{"formula": "tetragonal CuLaOSe", "sg": "P4/nmm, tetragonal", "case": "+2% biaxial strain in (001), no Poisson relaxation", "xc": "DFT-PBE", "remark": "without LO-TO splitting", "highest-frequency Γ mode without LO–TO splitting [cm-1]": 404}
{"formula": "HfSiO4", "sg": "P2", "xc": "DFT-PBE", "remark": "doubtful: it includes the strain energy of another functional's geometry", "ΔEf [eV/atom]": -2.93, "measured": "HfSiO4 (I41/amd): formation enthalpy = -2050 kJ/mol, or -3.542 eV/atom (powder, 298 K, drop solution calorimetry)"}
{"formula": "NbSiC2", "sg": "P63mc", "xc": "PET-OMAD-S (machine-learned potential)", "ΔEf [eV/atom]": 0.11}
{"formula": "orthorhombic SnGeSi2S8", "sg": "Pmmm, orthorhombic", "xc": "MACE-MPA-0 (machine-learned potential)", "average volume per atom [Å³ per atom]": 20.3}
{"formula": "trigonal PbSi5C3Ge3", "sg": "P3m1, trigonal", "xc": "DFT-PBE", "remark": "doubtful: it includes the strain energy of another functional's geometry", "ΔEf [eV/atom]": 0.47}
{"formula": "monoclinic TiZnO3", "sg": "C2/m, monoclinic", "case": "lattice parameters set to ZnSnO3 values", "xc": "PBE+D3(BJ)", "remark": "doubtful", "hole effective mass (harmonic mean over directions) [m_e]": 1.593}
{"formula": "monoclinic Sn2In2Au", "sg": "C2/c, monoclinic", "case": "+3.6% uniaxial deformation along [001], cell otherwise fixed", "xc": "DFT-PBE", "electronic DOS in a window of about ±0.2 eV centered on the Fermi energy [states/eV per atom]": 0.517, "axial stress under uniaxial loading (tensile positive) [GPa]": 2.101}
{"formula": "Te3SeO12", "sg": "P4/m", "case": "at 10 GPa", "xc": "DFT-PBEsol", "average volume per atom [Å³ per atom]": 11.7}
{"formula": "tetragonal ordered In0.5Al0.5P", "sg": "P-4m2, tetragonal", "case": "(001) biaxial strain, ε = -0.8%", "xc": "PET-MAD-S 1.6 (machine-learned potential)", "wavenumber of the lowest-lying optical phonon at the Brillouin zone centre (negative if imaginary) [cm-1]": 102.3}
{"formula": "monoclinic TiZr2Hf3N6", "sg": "Cm, monoclinic", "xc": "DFT-PBE", "minimum distance from Ti to its nearest neighbors [Å]": 2.199, "distance from Ti to its farthest first-shell neighbor [Å]": 2.293}
{"formula": "tetragonal FeLaSi", "sg": "P4/nmm, tetragonal", "xc": "DFT-PBE", "average volume per atom [Å³ per atom]": 20.4}
{"formula": "WO2", "case": "2D sheet", "xc": "PET-OMAD-S (machine-learned potential)", "remark": "without LO-TO splitting", "highest-frequency Γ mode without LO–TO splitting [cm-1]": 702}
{"formula": "monoclinic ordered TiSi0.5Ge0.5", "sg": "C2/m, monoclinic", "case": "(001) biaxial strain, ε = -1%", "xc": "DFT-r2SCAN", "remark": "doubtful", "Fermi velocity averaged over the Fermi surface [10⁵ m/s]": 3.741}
{"formula": "monoclinic VHf2C3", "sg": "P2_1/m, monoclinic", "xc": "PET-OMat-S (machine-learned potential)", "B0 [GPa]": 244}
{"formula": "AuCu3-type Ga3Lu", "case": "+4.5% uniaxial deformation along [111]", "xc": "DFT-r2SCAN", "remark": "without LO-TO splitting", "highest-frequency Γ mode without LO–TO splitting [cm-1]": 188}
{"formula": "trigonal Al2Ga2Sb3P", "sg": "P3m1, trigonal", "case": "(0001) biaxial strain, ε = +3%", "xc": "DFT-PBEsol", "lattice parameter a [Å]": 4.332, "c lattice constant [Å]": 13.69, "ρ_calc [g/cm3]": 4.401, "mean NN distance [Å]": 2.578, "minimum distance from Al to its nearest neighbors [Å]": 2.567, "distance from Al to its farthest first-shell neighbor [Å]": 2.688}